{"compound": "MgV2Cl6 (magnesium vanadium chloride)", "space_group": "C2/m, No. 12", "method": "PET-OMat-S+D3(BJ) (machine-learned potential)", "remark": "not the ground state", "atomic volume [Å³ per atom]": 21.2}
{"compound": "WO3 (tungsten oxide)", "space_group": "Pbcm, No. 57", "method": "r²SCAN", "atomic volume [Å³ per atom]": 14.0, "measured": "WO3 (P21/c): volume 13.22 Å³/atom (diffraction)"}
{"compound": "ScTiP", "space_group": "P4/nmm", "method": "GGA-PBEsol", "atomic volume [Å³ per atom]": 16.1}
{"compound": "AuBiTe2 (gold bismuth telluride)", "space_group": "R-3m, No. 166", "method": "r²SCAN", "atomic volume [Å³ per atom]": 28.6}
{"compound": "In3Ga2P2Sb3", "space_group": "C2", "system": "-1.6% biaxial strain in the (010) plane", "method": "r²SCAN", "atomic volume [Å³ per atom]": 28.1}
{"compound": "Mg2Zn4S5Te", "space_group": "P3", "method": "HSE", "atomic volume [Å³ per atom]": 22.2}
{"compound": "intermetallic Zr3PdZn2", "space_group": "P4/mmm, No. 123", "method": "GGA-PBEsol", "atomic volume [Å³ per atom]": 17.9}
{"compound": "BCNa", "space_group": "P63/mmc, No. 194", "system": "+1.5% (0001) biaxial strain", "method": "LDA", "atomic volume [Å³ per atom]": 9.4}
{"compound": "intermetallic V3CoIr2", "space_group": "C2/m, No. 12", "method": "r²SCAN+rVV10", "atomic volume [Å³ per atom]": 12.9}
{"compound": "Si5C", "space_group": "Imm2", "system": "at 4.5 GPa", "method": "HSE", "atomic volume [Å³ per atom]": 15.7}
{"compound": "CaCu2S4Si", "space_group": "I-42m, No. 121", "system": "[100] axis strained uniaxially by -0.8%", "method": "SevenNet-l3i5 (machine-learned potential)", "atomic volume [Å³ per atom]": 20.0}
{"compound": "Sr3CaSO3", "space_group": "Amm2", "method": "AM05", "atomic volume [Å³ per atom]": 18.6}
{"compound": "cubic Na3S4Sb", "method": "r²SCAN", "atomic volume [Å³ per atom]": 23.0, "measured": "Na3S4Sb (P-421c): volume 23.39 Å³/atom (diffraction)"}
{"compound": "Zr2CdN", "space_group": "Cmcm", "method": "r²SCAN", "atomic volume [Å³ per atom]": 17.0}
{"compound": "Ba3Mg3SbAs2H3", "space_group": "R3", "method": "WC", "atomic volume [Å³ per atom]": 22.6}
{"compound": "intermetallic Au6LiAg", "space_group": "Cmmm, No. 65", "system": "[010] axis strained uniaxially by -1.5%", "method": "GGA-PBEsol", "atomic volume [Å³ per atom]": 16.5}